Simulation summary

Formula; Space group; System; experimental value; Theory; Remark; Maximum zone-center phonon frequency (no LO-TO splitting) [cm^-1]
tetragonal Al5Ni; P4/mmm, No. 123; -; -; PET-OMat-S (machine-learned potential); without LO-TO splitting; 299
tetragonal BaCaAsF; P4/nmm, No. 129; -; -; DFT (r2SCAN); without LO-TO splitting; 260
B2 AuMg; -; +2.25% biaxial strain parallel to (001), zero out-of-plane strain; -; hybrid DFT (HSE06); without LO-TO splitting; 177
cubic Ni3CuN; Pm-3m, No. 221; -; -; DFT (r2SCAN); "doubtful; without LO-TO splitting"; 559
tetragonal La2GaNiB2N2; P-4m2, No. 115; -; -; DFT-PBEsol; without LO-TO splitting; 1010
alpha-germanium telluride; -; under biaxial strain of +1% in the (0001) plane; unstrained GeTe (rhombohedral ferroelectric, R3m): highest zone-centre phonon = 127 cm⁻¹ (Raman scattering); DFT (r2SCAN); without LO-TO splitting; 151
rhombohedral Cs3Rb2AuSb2; R-3m, No. 166; -; -; DFT-PBEsol; without LO-TO splitting; 165
cubic In4SbBi3; P-43m, No. 215; -; -; rev-vdW-DF2; without LO-TO splitting; 152
orthorhombic MgHgBeS3; Imm2, No. 44; under biaxial strain of -1.5% in the (001) plane; -; DFT-PBEsol; without LO-TO splitting; 540
hexagonal LuHfN; P-6m2, No. 187; -; -; SevenNet-l3i5 (machine-learned potential); without LO-TO splitting; 418
ThOsH6; R-3m; +3% biaxial strain in the (10-10) plane, other dimensions held; -; DFT (r2SCAN); without LO-TO splitting; 2085
tetragonal TaSiP; P4/nmm, No. 129; -; -; PET-MAD-S 1.6 (machine-learned potential); without LO-TO splitting; 456
tetragonal Nb2MoAu; P4/mmm, No. 123; -; -; DFT-PBEsol; without LO-TO splitting; 241
trigonal Pb2SnSSe2; P-3m1, No. 164; under biaxial strain of +1% in the (10-10) plane; -; DFT (r2SCAN); without LO-TO splitting; 201
hexagonal Sn2PbSi; P-6m2, No. 187; uniaxial [0001] strain of -3%, laterally clamped; -; DFT (r2SCAN); without LO-TO splitting; 426
monoclinic arsenic triselenide (As2Se3); C2/m, No. 12; [100] axis strained uniaxially by +3%; -; HSE06+D3(BJ); without LO-TO splitting; 264